* CdCu$_{2}$S$_{3}$SnTe (space group Cm): DFT (r2SCAN) highest zone-centre vibration of the computed cell 323.8 cm⁻¹, energy of mixing from Cu2CdSnTe4 and Cu2CdSnS4 in the I-42m structure 27.95 meV/atom
* AlLa$_{3}$Tl$_{2}$ (space group C2/m): DFT (PBEsol) (remark: doubtful: it relaxed to a cell whose proportions differ from the given one's by over 8%) density of states within about 0.4 eV of the Fermi level 0.821 states/eV per atom, highest zone-centre vibration of the computed cell 201.1 cm⁻¹
* Ti3NbC2N2 (space group P4mm): DFT (PBEsol) lowest optical phonon at the zone centre (negative if imaginary) 171.7 cm⁻¹, electrons' mean free path at 300 K 3.892 nm
* AuInS$_{2}$ (space group Pmn2$_{1}$): r²SCAN+D3(BJ)-ATM volume 24.7 Å³/atom
* InGa2AlSbAs3 (space group Amm2): hybrid DFT (HSE06) volume 25.7 Å³/atom
* In$_{2}$ScZn (space group P4/mmm): DFT (r2SCAN) (remark: without LO-TO splitting) top optical phonon 235 cm-1
* Ba$_{2}$CaO$_{8}$Ta$_{2}$ (space group R-3m): SevenNet-0 (machine-learned potential) highest zone-centre vibration of the computed cell 886.7 cm⁻¹
* chalcopyrite CuGaS2 (space group I-42d): DFT (PBEsol) bulk modulus 87 GPa; vs measured: bulk modulus = 96 GPa
* PbSSeSn (space group R3m), +2.4% biaxial strain parallel to (0001): DFT (r2SCAN) energy relative to the unstrained cell 6.797 meV/atom, mean in-plane stress, positive in tension 1.719 GPa
* HfO$_{8}$Si$_{2}$Zr (space group I-4), -1.2% biaxial strain parallel to (001): optPBE-vdW energy relative to the unstrained cell 4.611 meV/atom, mean in-plane stress, positive in tension -5.937 GPa
* YZn$_{4}$Zr (space group F-43m), cell parameters taken from YZrAl$_{4}$: hybrid DFT (HSE06) calculated band gap 0.00 eV
* NbNi$_{2}$Si$_{2}$ (space group I4/mmm): PET-OMAD-S (machine-learned potential) volume 12.7 Å³/atom
* CuTa$_{5}$ (space group C2/m): DFT (r2SCAN) density of states within about 0.2 eV of the Fermi level 0.794 states/eV per atom
* Mg$_{2}$MoO$_{5}$ (space group Cmcm): rMS-RPBEl calculated smallest direct gap 2.277 eV
* Cu2HgGeSe2Te2 (space group Fmm2): hybrid DFT (HSE06) (remark: doubtful) calculated band gap 0.25 eV
* YBiV2O8 (space group I-4m2): DFT (r2SCAN) shear modulus (Hill average) 44.90 GPa, Young's modulus (Hill average) 121.0 GPa, highest zone-centre vibration of the computed cell 893.9 cm⁻¹, energy of mixing from BiVO4 and YVO4 in the I41/amd structure 4.89 meV/atom, Poisson's ratio (Hill average) 0.348, longitudinal speed of sound in a polycrystal 6.045 km/s
* BaCu (space group Cmcm), cell parameters taken from BaZn: DFT (PBEsol) electron-phonon coupling constant λ 1.005, electrons' mean free path at 300 K 2.520 nm
* AgCaCu (space group P4/nmm): DFT (r2SCAN) density of states within about 0.2 eV of the Fermi level 0.407 states/eV per atom, Drude plasma energy (mean over directions) 4.351 eV, Drude plasma energy (in the basal plane) 4.965 eV, Drude plasma energy (along c) 2.737 eV, resistivity times mean free path, ρλ (mean over directions) 18.94 10⁻¹⁶ Ω m², resistivity times mean free path, ρλ (in the basal plane) 15.00 10⁻¹⁶ Ω m²
* Ge$_{2}$LaMnPd (space group I-4m2), +2% biaxial strain parallel to (110): SevenNet-0 (machine-learned potential) energy relative to the unstrained cell 5.217 meV/atom, mean in-plane stress, positive in tension 2.166 GPa
* BiO$_{4}$Sb (space group I4$_{1}$/a): SG4 mean electron mass 0.75 m_e
* Hf$_{3}$Mg$_{3}$NiPd$_{5}$ (space group Cmm2), pressurized to 16 GPa: PET-MAD-S 1.6 (machine-learned potential) (remark: without LO-TO splitting) top optical phonon 341 cm-1
* AgGaTi (space group Amm2), cell parameters taken from ScAgGa: HSE03 density of states within about 0.4 eV of the Fermi level 0.675 states/eV per atom
* ScGaAlN3 (space group Imm2), -1.5% uniaxial strain along [010]: PET-OMat-S (machine-learned potential) energy relative to the unstrained cell 1.800 meV/atom, uniaxial stress, positive in tension -3.879 GPa
* Mg2Sc6C (space group Fm-3m): DFT (PBEsol) energy of formation -0.20 eV/atom
* Sn$_{2}$Te$_{6}$Ti (space group P-31m): HSE06+D3(BJ) volume 28.5 Å³/atom
* SeZr$_{2}$ (space group P4/nmm): hybrid DFT (HSE06) density of states within about 0.2 eV of the Fermi level 0.355 states/eV per atom
* L12-ordered CoPt$_{3}$: TPSS density of states within about 0.2 eV of the Fermi level 1.052 states/eV per atom, mean Fermi velocity 3.518 10⁵ m/s, spin polarisation near the Fermi level -20.45 %, largest spin moment on one atom 2.048 μB; vs measured: ordered moment = 1.64 μB (L1_2 ordered, for Co, bulk, chemically ordered, polarized neutron scattering)
* Cs2ScInTe4 (space group C2): DFT-LDA calculated smallest direct gap 1.835 eV
* GeSi$_{3}$Sn$_{4}$ (space group R3m): DFT (r2SCAN) volume 27.5 Å³/atom
* Eu$_{2}$HfP$_{4}$Zr (space group P2/m): MACE-MPA-0 (machine-learned potential) (remark: not the ground state) energy of formation -1.35 eV/atom
* Ba2SrIn2 (space group P-3m1): MACE-MPA-0 (machine-learned potential) volume 43.6 Å³/atom
* Ga$_{2}$GdIr$_{2}$ (space group I4/mmm): hybrid DFT (HSE06) volume 17.9 Å³/atom